First-principles data

crystal & space group & system & lab value & method & remark & result \\
\hline
MgV2O6 & C2/m & - & - & GGA-PBEsol & - & theoretical bandgap energy 2.5 eV \\
WZr₂TiN₄ & Pmm2 & - & - & GGA-PBEsol & without LO-TO splitting & highest-frequency Γ mode without LO–TO splitting 674 1/cm \\
Ti₃Al₅ & Fmm2 & - & - & HSE & - & theoretical bandgap energy 0.0 eV \\
SnGe7 & Pmm2 & - & SnGe7 (alloy, Fd-3m): band gap 0.44 eV (film, 295 K, micro-photoluminescence peak of the direct band-edge emission) & HSE & doubtful & theoretical min. direct gap 0.216 eV \\
orthorhombic SiS₂ & - & uniaxial strain ∥ [100]: +3%, transverse dimensions constant & - & PET-MAD-S 1.6+D3(BJ) (machine-learned potential) & - & softest optical mode frequency at q = 0 (negative if unstable) 67.13 1/cm \\
In₂Te & P-3m1 & - & - & GGA-PBEsol & - & softest optical mode frequency at q = 0 (negative if unstable) 79.42 1/cm \\
TlTeS & P1 & +0.75% biaxial strain in the (001) plane & - & HSE & - & atomic volume 33 A^3/atom \\
RbScO₂ & P6₃/mmc & under 6 GPa & RbScO2 (P63/mmc) at ambient pressure: volume 14.63 Å³/atom (diffraction) & PET-OMAD-S (machine-learned potential) & - & atomic volume 14 A^3/atom \\
Mg₃Ti₂Ru & P4/mmm & - & - & GGA-PBEsol & - & bulk modulus B 73 GPa \\
MgHgS2 & P-4m2 & - & - & GGA-PBEsol & - & softest optical mode frequency at q = 0 (negative if unstable) 51.38 1/cm \\
Heusler FeCo2Ge & Fm-3m & -1.2% uniaxial strain along [110] & unstrained FeCo2Ge (Fm-3m): saturation moment per atom 1.525 μB (polycrystal, magnetometry) & LAK & - & magnetic moment 1.5 μB/atom \\
NiPd3Si8 & Pm-3m & - & - & AM05 & - & E_form -0.3 eV atom⁻¹ \\
MgCdSn2Sb4 & I-4 & - & - & SCAN+rVV10 & - & atomic volume 34 A^3/atom \\
Ga2NP & R3m & - & - & r²SCAN & - & a 3.524 Å; length of lattice vector c 34.77 Å; calculated density 4.914 g/cm³; ⟨d_NN⟩ 2.081 Å \\
Hf₂MoPd & Fm-3m & - & - & DFT-LDA & - & bulk modulus B 190 GPa \\
AlSc₂In & Pmmm & - & - & HSE & - & near-Fermi-level density of states (DOS, window half-width ≈ 0.2 eV) 0.554 states/eV per atom; avg. Fermi velocity v_F 3.943 10⁵ m/s; Hill-averaged shear modulus G_H 53.85 GPa; VRH-averaged elastic modulus E 130.9 GPa; Voigt-Reuss-Hill Poisson ratio ν_VRH 0.215; polycrystalline longitudinal elastic wave velocity v_l 5.673 km/s \\
V₃Cu & Cmmm & under 5 GPa & - & PET-OMat-S (machine-learned potential) & - & atomic volume 13 A^3/atom \\
FeCo₃Cu₂ & P2/m & - & - & optB86b-vdW & - & magnetic moment 1.2 μB/atom \\
Ti₂SiGeTe₂ & P-4m2 & - & - & GGA-PBEsol & - & calculated density 6.679 g/cm³; ⟨d_NN⟩ 2.682 Å; average bond length from Ge to its 8 closest atoms 2.626 Å; average bond length from Si to its 8 closest atoms 2.626 Å \\
In5N2P2As & R3m & - & - & MACE-MPA-0 (machine-learned potential) & without LO-TO splitting & highest-frequency Γ mode without LO–TO splitting 521 1/cm \\
TiTaNb₂Mo₄ & R-3m & - & - & r2SCAN+rVV10 & doubtful: it includes the strain energy of another functional's geometry & E_form -0.1 eV atom⁻¹ \\
AlTaO₄ & Cmmm & - & - & DFT-LDA & - & E_form -3.3 eV atom⁻¹ \\
ZrVBi & I4/mmm & - & - & GGA-PBEsol & - & elastic stiffness constant C13 69.62 GPa; elastic stiffness constant C33 190.6 GPa; elastic stiffness constant C44 12.83 GPa; largest local spin magnetic moment μ_spin 0.495 μ_B; Voigt-Reuss-Hill Poisson ratio ν_VRH 0.342; polycrystalline longitudinal elastic wave velocity v_l 3.667 km/s \\
TaNi₂Sn & Fm-3m & - & - & HSE & - & E_form -0.3 eV atom⁻¹ \\